Calculated properties

AlIn5P6 (Cm) by PBE -> direction-averaged hole mass mh (harmonic mean) 0.157 m_0
In2O3 (R-3) by SevenNet-0 (machine-learned potential) -> C44 38.25 GPa, Poisson's ratio (Voigt–Reuss–Hill average) 0.311, polycrystalline longitudinal sound velocity 5.297 km s⁻¹, polycrystalline shear wave velocity 2.774 km s⁻¹, Debye temperature from elastic constants 382.6 K
HfZr2TiN4 (C2/m), +2% uniaxial deformation along [001], cell otherwise fixed by SCAN -> DOS within ~0.2 eV of EF 0.371 states/eV per atom
YTaO4 (P2_1) by SCAN (remark: doubtful: it includes the strain energy of another functional's geometry) -> E_f -3.52 eV/atom; vs measured: YTaO4 (M' monoclinic, P2/c): formation enthalpy = -2067 kJ/mol (powder, 298 K, oxide melt solution calorimetry with literature oxide enthalpies)
TiYO3 (P3m1), at 5 GPa by PBE -> volume 11.7 Å^3/atom; vs measured: TiYO3 (Pnma) at ambient pressure: volume = 11.55 Å³/atom (293 K, diffraction)
La2YLuO6 (P3m1), -3% biaxial strain parallel to (0001), zero out-of-plane strain by PBE -> me* 1.54 m_0
β-MoSi2 (P6222) by revPBE -> volume 13.7 Å^3/atom; vs measured: MoSi2 (I4/mmm): volume = 13.42 Å³/atom (diffraction)
Ge3Sc2Se3Te3 (C2/m) by PBE -> calculated E_gap 0.27 eV
Dy4Mn2Ga5 (P2/m) by PBE -> lattice parameter a 6.995 Å, unit-cell parameter b 4.117 Å, cell parameter along the c axis 8.014 Å, cell angle beta (conventional cell) 91.70 °
Cu2GaVSe4 (I-4) by PET-OMat-S (machine-learned potential) -> lowest zone-center optical phonon frequency (negative if imaginary) 58.15 cm^-1
La2Ti2O7 (Cmc21), -1.5% biaxial strain in the (001) plane by rev-vdW-DF2 -> me* 1.73 m_0
HfZrSnO6 (P3m1) by PBE -> calculated direct gap Eg,dir 3.025 eV
WMo2N3 (Cmc2_1), at 10 GPa by WC -> DOS within ~0.4 eV of EF 0.453 states/eV per atom
Mg3Al2N4 (C2/c), +1.2% uniaxial strain along [100] by PET-OMAD-S (machine-learned potential) -> energy difference ΔE with respect to the unstrained lattice 0.572 meV per atom, σ_uniaxial (tensile > 0) 1.380 GPa
orthorhombic RuTe2, ε_[100] = +3.6%, uniaxial by PET-MAD-S 1.6 (machine-learned potential) (remark: without LO-TO splitting) -> highest optical phonon frequency at Γ 216 cm^-1; vs measured: unstrained RuTe2 (Pa-3): highest zone-centre phonon = 247 cm⁻¹ (single crystal, 80 K, far-infrared reflectance peak)
Sb2STe2, 2D sheet, +1.2% in-plane biaxial strain by PBE0@PBE -> calculated E_gap 2.01 eV
BiSbSe3 (R3m), at 8 GPa by PBEsol -> volume 23.1 Å^3/atom
Cs2Zn3N2Se (P6/mmm) by PBE+D3(BJ) -> volume 29.3 Å^3/atom
TiSiO4 (C222_1) by PBE -> ρ 1.990 g cm⁻³, mean NN distance 1.689 Å, lattice parameter a 10.92 Å, unit-cell parameter b 10.97 Å, cell parameter along the c axis 7.798 Å, ⟨dNN⟩ (Ti site, 4-fold coordination) 1.814 Å
Ti2IrCo2Al (Amm2), ε_biax = +1.5% in the (100) plane by PBEsol -> longest Al bond length in the first coordination shell 2.795 Å, (100) out-of-plane strain -1.693 %
ordered Sc0.6Al0.4N (C2/m), ε_biax = -4.5% in the (100) plane by PBEsol (remark: doubtful: the gap is so narrow that the bands may be crossed or inverted) -> calculated direct gap Eg,dir 1.121 eV
In8GeSiO16 (P-1) by PBEsol -> calculated direct gap Eg,dir 1.141 eV
NbTaSi4 (F222) by PBE -> DOS within ~0.2 eV of EF 0.289 states/eV per atom
PdCoNi6 (R-3m), at 10 GPa by PET-OMat-S (machine-learned potential) -> volume 11.0 Å^3/atom